According to PBE+U, VKF5 in Pmc21 has a volume of 15.9 Å^3/atom. At the SevenNet-0 (machine-learned potential) level, Co9FeMn2 in P4/mmm shows a C44 of 95.51 GPa. At the WC level, FeCoNi2 in Pmm2 (+0.8% biaxial strain in the (010) plane) shows a net spin moment of 1.40 μ_B/atom. At the DFT-PBE level, ordered Sn0.25Si0.25Ge0.5 in I-42d (biaxial ε∥ = -1%, (001) plane) shows an energy relative to the unstrained structure of 1.729 meV per atom and an average in-plane stress (tensile positive) of -1.095 GPa. According to DFT-PBEsol, a two-dimensional structure of MoSeTe (isotropic in-plane strain of +2.4%) (remark: doubtful) has an electron affinity χ of 4.45 eV. At the revPBE+D3(BJ) level, cinnabar (HgS) in P3221 shows a volume of 22.9 Å^3/atom. When it is measured, the volume is 23.55 Å³/atom (diffraction). According to DFT-PBE, cristobalite-type BPO4 in I-4 (biaxial ε∥ = -1%, (001) plane) has an energy relative to the unstrained structure of 0.924 meV per atom and an average in-plane stress (tensile positive) of -0.878 GPa. At the DFT-PBE level, Co18Mn3Ho5B4 in P6/mmm shows a volume of 12.6 Å^3/atom. At the MACE-MPA-0 (machine-learned potential) level, Ga8CoY2 in P4/mmm shows a volume of 18.3 Å^3/atom. According to PET-OMat-S (machine-learned potential), ordered Ga0.5Al0.5P in P3m1 (uniaxial strain ε = -1.5% along [11-20]) has an energy relative to the unstrained structure of 1.895 meV per atom and a uniaxial normal stress (compression negative) of -1.963 GPa. According to PBE+D3(BJ), MgSnO2 in P4mm has a unit-cell parameter a of 3.868 Å, a lattice parameter c of 4.595 Å, a density of 4.227 g/cm^3 and an average distance from each atom to its closest neighbor of 2.058 Å. According to MACE-MPA-0+D3(BJ) (machine-learned potential), AlGa2LuO6 in Cm has a frequency of the lowest Γ-point optical mode (negative values denote imaginary frequencies) of 92.83 cm-1.